| Crystal | Space group | System | Functional | Remark | Cell volume per atom [A^3/atom] | expt. |
|---|---|---|---|---|---|---|
| Hf6ZrTiO2 | P4/mmm, tetragonal | - | DFT (r2SCAN) | - | 18 | - |
| TiFeCoSi | P4_222, tetragonal | - | DFT (PBEsol) | - | 11 | - |
| ZrMn6Ge6 | P6/mmm, hexagonal | ferromagnetic alignment | hybrid DFT (HSE06) | doubtful | 17 | ZrMn6Ge6 (P6/mmm): volume 14.27 Å³/atom (diffraction) |
| La4OsRhFe2Si8 | Cm | +0.5% biaxial strain in the (001) plane | PET-OMat-S (machine-learned potential) | - | 19 | - |
| YPd2Pb2 | I4/mmm, tetragonal | - | DFT (PBEsol) | - | 23 | - |
| Ca3Sc3Sn2TaO14 | P321, trigonal | - | hybrid DFT (HSE06) | - | 14 | - |
| Li2CdGeSe3Te | Cm, monoclinic | - | DFT (PBEsol) | - | 26 | - |
| SmMn2Ga2 | I4/mmm, tetragonal | - | SevenNet-0 (machine-learned potential) | not the ground state | 18 | - |
| B4N2PSb | R3m, rhombohedral | - | r2SCAN+rVV10 | - | 11 | - |
| WMo2CrC4 | Pmm2, orthorhombic | Pmm2 ordered phase, 22% dissimilar pairs | DFT (PBEsol) | - | 10 | - |
| NiAg7 | Fm-3m, cubic | - | DFT (PBEsol) | - | 16 | - |
| Y2FeAu | P4/mmm, tetragonal | -0.75% biaxial strain parallel to (001) | DFT (r2SCAN) | doubtful | 22 | - |
| Fe3CoPtNi7 | Pmmm | - | HSE12s | doubtful: the cell isn't fully relaxed | 13 | - |
| Rb2CaCl2I2 | I4/mmm, tetragonal | - | DFT (r2SCAN) | - | 38 | - |
| Cu2BiSbS2Cl4 | Amm2 | - | PET-MAD-S 1.6 (machine-learned potential) | - | 22 | - |
| oxygen (O) | C2/m, monoclinic | - | rev-vdW-DF2 | - | 12 | - |